First-principles data

| Formula | Space group | Method | Result | observed |
|---|---|---|---|---|
| perovskite calcium manganite | Pnma | r²SCAN | theoretical smallest direct band-gap energy E_g,dir 1.42 eV | optical gap = 1.55 eV (at room temperature, from the onset of optical conductivity) |
| NiPdO₂ | R3̄m | r²SCAN | average volume per atom 10.7 Å3/atom | - |